With GW (G0W0@PBE), we obtain for ScAlN₂ (space group P4̄m2) (-2.4% biaxial strain in the (001) plane) (remark: doubtful: the pseudopotential, basis or grid may have caused an error) a theoretical band gap of 3.32 eV.
With PET-OMat-S (machine-learned potential), we obtain for WMoN (space group R3m) a formation energy of -0.23 eV/atom.
Calculations on bct tin (space group I4/mmm) with DFT-PBE yield a volume of 27.8 Å³/atom. Measurements on it find a volume of 29.51 Å³/atom (diffraction).
With DFT-PBEsol, we obtain for rock-salt magnesia (+3.38% shear strain between [001] and [110]) a bulk modulus of 158 GPa. Experiment gives unstrained MgO (Fm-3m) a bulk modulus of 162.8 GPa (298 K, isothermal).
With DFT-PBEsol, we obtain for AgInTe2 (space group I-42d) a formation energy of -0.22 eV/atom. In the lab, it shows a formation enthalpy of -123 kJ/mol.
Calculations on ZrWN (space group P3m1) (on the lattice of ZrWC) with DFT-PBEsol yield a mean distance to the nearest neighbour of 2.169 Å and a mean distance from the N site to its 6 nearest neighbours of 2.190 Å.
With DFT-r2SCAN, we obtain for fluorite-type cobalt disilicide (-0.75% uniaxial strain along [001]) a theoretical band gap of 0.00 eV.
Calculations on zinc-blende ZnSe (space group F-43m) (+1% uniaxial strain along [111]) with PBEsol on HSE06 bands+SOC yield an electron mobility at 300 K (mean over directions) of 790.2 cm²/(V s), an electron mobility at 300 K (along the stress) of 799.4 cm²/(V s), an electron mobility at 300 K (across the stress, on average) of 785.6 cm²/(V s), a hole mobility at 300 K (mean over directions) of 84.34 cm²/(V s), a hole mobility at 300 K (along the stress) of 49.70 cm²/(V s) and a hole mobility at 300 K (across the stress, on average) of 101.7 cm²/(V s). In experiments on ZnSe (F-43m), the hole mobility is 28 cm²/(V s) (300 K, undoped). In experiments on unstrained ZnSe (F-43m), the electron mobility is 400 cm²/(V s) (295 K, drift mobility, time of flight).